Computed values

When LaSiO (C2/m, No. 12) is calculated with SevenNet-0 (machine-learned potential), the formation energy is -2.12 eV/atom.

We ran DFT-PBEsol on FeCuGa$_2$ (P4/mmm, No. 123) (-1.2% strain applied along the [001] axis) and found that its mean transverse strain is 0.508 %.

We ran r2SCAN+D4 on C$_2$H$_8$BrN (C2/m, No. 12) (same cell size and shape as C$_2$H$_8$IN) (remark: doubtful) and found that its hole mass (harmonic mean over directions) is 2.732 m_e.

Experiment gives unstrained Mn3Sn (P63/mmc) a band gap of 0 eV (a metal, no gap). When Mn$_3$Sn (Fm$\bar{3}$m, No. 225) (-4.5% strain applied along the [001] axis) is calculated with DFT-HSE06 (remark: not the ground state), the calculated band gap is 0.00 eV.

We ran DFT (LDA) on MnGeI4 (C2/m) and found that its volume is 32.5 Å³/atom.

We ran SevenNet-0 (machine-learned potential) on Mg4RhCu2Ag (R-3m) and found that its shear modulus (Hill average) is 19.37 GPa, its Young's modulus (Hill average) is 53.62 GPa, its elastic constant C11 is 121.5 GPa, its elastic constant C12 is 62.34 GPa, its elastic constant C13 is 51.21 GPa and its elastic constant C33 is 124.1 GPa.

When Bi4Se3 (R-3m) is measured, the volume is 30.08 Å³/atom (diffraction). When Bi$_4$Se$_3$ (C2/m, No. 12) is calculated with DFT-PBEsol, the volume is 30.2 Å³/atom.

We ran DFT-r2SCAN on Mn$_2$AlGa (P4/mmm, No. 123) (same cell size and shape as Mn$_2$CuGa) and found that its density of states within about 0.2 eV of the Fermi level is 0.515 states/eV per atom, its mean Fermi velocity is 5.062 10⁵ m/s, its spin polarisation near the Fermi level is -35.39 % and its largest spin moment on one atom is 2.899 μB.

We ran PET-OMat-S (machine-learned potential) on Fe5Ge (P-3m1) (+1% biaxial strain in the (11-20) plane) and found that its energy relative to the unstrained cell is 2.007 meV/atom and its mean in-plane stress, positive in tension is 2.687 GPa.

When Ca$_2$Mg$_5$Si$_3$ (P4mm, No. 99) (same cell size and shape as Sr$_2$Mg$_5$Si$_3$) is calculated with DFT-r2SCAN, the reflectance at 589 nm is 50.52 %, the refractive index at 589 nm is 4.176, the extinction coefficient at 589 nm is 2.639, the refractive index at 193 nm is 0.572 and the extinction coefficient at 193 nm is 1.914.

When AsCl5 (C2/m) (at 1.5 GPa) is calculated with GW (G0W0@r2SCAN), the calculated band gap is 3.04 eV.

When Pd$_6$Au$_5$In (P2/m, No. 10) is calculated with rev-vdW-DF2 (remark: doubtful: the average over energy may be far from the value at the Fermi level itself, and can even change the other way), the density of states within about 0.4 eV of the Fermi level is 0.534 states/eV per atom.

When MgPtSn (F$\bar{4}$3m, No. 216) is calculated with MACE-MPA-0 (machine-learned potential), the shear modulus (Hill average) is 27.47 GPa, the Young's modulus (Hill average) is 73.72 GPa, the elastic constant C11 is 107.9 GPa, the elastic constant C12 is 62.65 GPa, the elastic constant C44 is 31.27 GPa and the Poisson's ratio (Hill average) is 0.342.

We ran DFT (LDA) on Ba$_2$FePbO$_6$ (Fm$\bar{3}$m, No. 225) (remark: not the ground state) and found that its density of states within about 0.2 eV of the Fermi level is 0.239 states/eV per atom, its spin polarisation near the Fermi level is -63.76 % and its largest spin moment on one atom is 2.547 μB.

We ran DFT-r2SCAN on In3BiTe4 (I4/mmm) (remark: doubtful) and found that its density of states within about 0.2 eV of the Fermi level is 0.503 states/eV per atom.

We ran DFT-PBEsol on BaSrLaTaO$_6$ (Cm, No. 8) and found that its mean electron effective mass is 0.87 m_e.